formula	space group	system	measured	functional	result
Ta2O5	Pmmn	+1.5% uniaxial strain along [010]	unstrained Ta2O5 (Amm2): band gap 4.0 eV (powder, diffuse reflectance)	GW (G0W0 from r2SCAN)	calculated smallest direct gap 4.483 eV
Hf<sub>2</sub>W	I4/mmm	-	-	hybrid DFT (HSE06)	ΔH<sub>f</sub> 0.20 eV atom⁻¹